compound & space group & case & theory & remark & result & measured \\
\hline
Pt2Al3 & P-3m1 & +1.5% shear strain between [0001] and [1-100] & DFT-HSE06 & - & calculated band gap 0.00 eV & - \\
VPt$_3$Se$_6$Te$_2$ & No. 156 & uniaxial ε_[11$\bar{2}$0] = +2%, ε$_⊥$ = 0 & HSE06+D3(BJ) & - & calculated band gap 0.00 eV & - \\
Ca$_4$BiTe$_2$Br & No. 3 & - & DFT-r2SCAN & - & formation energy -1.74 eV/atom & - \\
C$_2$H$_7$N$_3$O$_2$ & No. 2 & external pressure of 1 GPa & HSE06+D3(BJ) & - & mean electron effective mass 2.97 m_e & - \\
PbSb$_2$O$_6$ & No. 162 & - & DFT-r2SCAN & - & calculated smallest direct gap 2.924 eV & - \\
BaNa2SiS3Se & P1 & - & DFT-r2SCAN & - & formation energy -1.51 eV/atom & - \\
Co$_2$Ir$_3$NiAl$_6$ & No. 6 & - & PET-OMat-S (machine-learned potential) & - & bulk modulus 194 GPa & - \\
Hg$_2$Cd$_2$S$_3$Te & No. 99 & - & MACE-MPA-0 (machine-learned potential) & - & shear modulus (Hill average) 12.85 GPa; Young's modulus (Hill average) 35.44 GPa; elastic constant C11 92.40 GPa; elastic constant C12 42.58 GPa; elastic constant C13 34.80 GPa; elastic constant C33 52.75 GPa & - \\
NiGeS3 & P-31m & on the lattice of SnGeS3 & rev-vdW-DF2 & - & calculated band gap 0.00 eV & - \\
B2 NiAl & Pm-3m & - & OFR2 & - & volume 11.7 Å³/atom & volume 11.96 Å³/atom (diffraction) \\
Cr8Co & I4/mmm & +1.2% uniaxial strain along [100] & DFT-r2SCAN & doubtful & volume 11.4 Å³/atom & - \\
MnCo$_2$Pd$_9$ & No. 123 & at the lattice parameters of MnCo$_2$Ni$_9$ & DFT-HSE06 & - & calculated band gap 0.00 eV & - \\
TiAg & No. 141 & - & DFT-r2SCAN & - & density of states within about 0.2 eV of the Fermi level 0.612 states/eV per atom; mean Fermi velocity 3.897 10⁵ m/s; spin polarisation near the Fermi level -2.49 %; shear modulus (Hill average) 43.99 GPa; Young's modulus (Hill average) 116.7 GPa; largest spin moment on one atom 1.232 μB & - \\
C2Cl4N3P & Cmcm & - & HSE06+D3 & - & volume 20.6 Å³/atom & - \\
ZrSiC$_2$ & No. 160 & - & SevenNet-0 (machine-learned potential) & - & elastic constant C44 25.06 GPa; Poisson's ratio (Hill average) 0.374; longitudinal speed of sound in a polycrystal 7.496 km/s; transverse speed of sound in a polycrystal 3.367 km/s; elastic Debye temperature 476.6 K & - \\
HgSnSeTe & No. 123 & - & rVV10 & - & formation energy -0.21 eV/atom & - \\